{"compound": "tetragonal Li2LuCl5(100)", "space_group": "I4/m", "system": "4.0 Å thick layer", "method": "GGA-PBE", "calculated band gap Eg [eV]": 2.0}
{"compound": "monoclinic ScInN2", "space_group": "C2/m", "method": "GGA-PBE", "calculated band gap Eg [eV]": 1.5}
{"compound": "beta-silicon nitride(0001)", "system": "4.4 Å thick layer", "measured": "bulk Si3N4 (amorphous): band gap 5.0 eV (approximate value)", "method": "LDA", "calculated band gap Eg [eV]": 1.2}
{"compound": "rock-salt yttrium antimonide(001)", "system": "18.6 Å thick layer", "method": "r²SCAN", "calculated band gap Eg [eV]": 0.0}
{"compound": "rhombohedral SnGeSeTe(11-20)", "space_group": "R3m", "system": "6.3 Å thick layer", "method": "HSE06@PBE", "calculated band gap Eg [eV]": 0.7}
{"compound": "InAlSb2", "space_group": "R3m", "system": "(11-20) surface, 11.4 Å film", "method": "HSE06@PBE", "calculated band gap Eg [eV]": 1.1}
{"compound": "hexagonal close-packed rhenium(10-11)", "system": "10.5 Å thick layer", "measured": "bulk Re (P63/mmc): band gap 0 eV (a metal, no gap)", "method": "LDA", "calculated band gap Eg [eV]": 0.0}
{"compound": "rhombohedral boron nitride", "system": "nanosheet, layer count 2", "measured": "BN (R3m): optical gap 6.15 eV (film, 1 layer, 4 K, deep-UV reflectance contrast)", "method": "GGA-PBEsol", "calculated band gap Eg [eV]": 4.4}
{"compound": "LiBiCl2Br2", "space_group": "Cmmm", "system": "sheet, 3 layers", "method": "PBE0@PBE", "calculated band gap Eg [eV]": 4.2}
{"compound": "rhombohedral GeSb2Se4", "space_group": "R3m", "system": "nanosheet, number of layers: 1", "method": "LDA", "remark": "doubtful: the gap is so narrow that the bands may be crossed or inverted", "calculated band gap Eg [eV]": 0.1}
{"compound": "tetragonal Ba3SrZr2Sn2O12", "space_group": "I4mm", "method": "PBE0+D3(BJ)", "calculated band gap Eg [eV]": 4.9}
{"compound": "MnRuP2", "space_group": "Pmn21", "method": "GGA-PBE", "calculated band gap Eg [eV]": 0.0}